At the r2SCAN level, Pd$_{2}$RbCsCl$_{6}$ (space group Fm$\bar{3}$m) shows a formation energy of -1.3 eV/atom.
According to r²SCAN+rVV10, copper chromium diselenide (space group P$\bar{3}$m1) has a formation energy of -0.5 eV/atom.
At the PBE level, CrLiCl$_{4}$ (space group P2/c) shows a formation energy of -1.4 eV/atom.
At the r2SCAN level, Ba$_{2}$H$_{5}$P$_{3}$O$_{9}$ (space group P1) shows a formation energy of -2.1 eV/atom.
At the PBE level, AuCuO$_{2}$ (space group C2/m) shows a formation energy of -0.3 eV/atom.
At the r²SCAN+rVV10 level, BiTl$_{2}$SrBa$_{4}$ (space group I4/mcm) shows a formation energy of -0.7 eV/atom.
According to r2SCAN, Co$_{2}$Mn$_{2}$N (space group P4/mmm) has a formation energy of -0.2 eV/atom.
According to r2SCAN, NiSrSi (space group P6$_{3}$/mmc) has a formation energy of -0.4 eV/atom.
At the PBE level, Y$_{2}$K$_{2}$H$_{7}$ (space group R$\bar{3}$m) shows a formation energy of -0.4 eV/atom.
At the PBE level, HfCu$_{2}$Li$_{2}$S$_{4}$ (space group I$\bar{4}$2m) shows a formation energy of -1.0 eV/atom.
At the PBE level, Bi$_{3}$Ca$_{2}$SrRb$_{3}$ (space group Pmmn) shows a formation energy of -0.7 eV/atom.
At the r²SCAN+rVV10 level, In$_{5}$Au$_{2}$Ag$_{3}$Se$_{10}$ (space group C2) shows a formation energy of -0.4 eV/atom.
According to PBE, SnRbIO$_{6}$ (space group P312) has a formation energy of -1.0 eV/atom.
According to r²SCAN+rVV10, TmTlTe$_{2}$ (space group R$\bar{3}$m) has a formation energy of -1.2 eV/atom.
At the r2SCAN level, Sc2MgCu2 (space group P4/mbm) shows a formation energy of -0.2 eV/atom.
According to r²SCAN+rVV10, Cs₂TaBr₄F₂ (space group C2/m, monoclinic) has a formation energy of -2.2 eV/atom.
At the r2SCAN level, AlLiB$_{4}$ (space group P6/mmm) shows a formation energy of -0.1 eV/atom.
According to r2SCAN, TaAcO$_{4}$ (space group I4$_{1}$/a) has a formation energy of -3.5 eV/atom.
According to r2SCAN, GdRh6SnB2 (space group Fm-3m) has a formation energy of -0.6 eV/atom.
According to r²SCAN+rVV10, MoFeF$_{6}$ (space group R$\bar{3}$) has a formation energy of -2.7 eV/atom.
At the r2SCAN level, Na₃CoAl₂O₆ (space group C2/m, monoclinic) shows a formation energy of -2.4 eV/atom.
In the lab, CaTiO3 (Pnma) shows a formation enthalpy of -3.4422 eV/atom (298 K). According to HSE06, calcium titanium trioxide (space group R$\bar{3}$) has a formation energy of -3.2 eV/atom.
According to r²SCAN+rVV10, SmTlTe$_{2}$ (space group R$\bar{3}$m) has a formation energy of -1.3 eV/atom.
According to r2SCAN, BeBaSi$_{2}$O$_{6}$ (space group P1) has a formation energy of -3.1 eV/atom.
According to HSE06, KMnO2 (space group P21/m) has a formation energy of -1.8 eV/atom.
At the PBE level, TaRb$_{3}$Se$_{4}$ (space group P$\bar{4}$2$_{1}$c) shows a formation energy of -1.1 eV/atom.
According to r2SCAN, PbGeF8 (space group Cmmm) has a formation energy of -2.3 eV/atom.
At the PBE level, ZnCo$_{2}$Fe (space group Fm$\bar{3}$m) shows a formation energy of 0.0 eV/atom.
According to r2SCAN, MnBe$_{2}$O$_{3}$ (space group Imm2) has a formation energy of -2.5 eV/atom.
Experimentally, Sb2O5 (C2/c) has a formation enthalpy of -971.9 kJ/mol, or -1.439 eV/atom (298 K, Barin thermochemical tables). According to PBEsol, antimonic oxide (space group Cc) has a formation energy of -1.2 eV/atom.
According to r2SCAN, Mn5RhIr2 (space group Cmmm) has a formation energy of -0.4 eV/atom.
According to r2SCAN, Cr$_{2}$USi$_{2}$ (space group I4/mmm) has a formation energy of -0.4 eV/atom.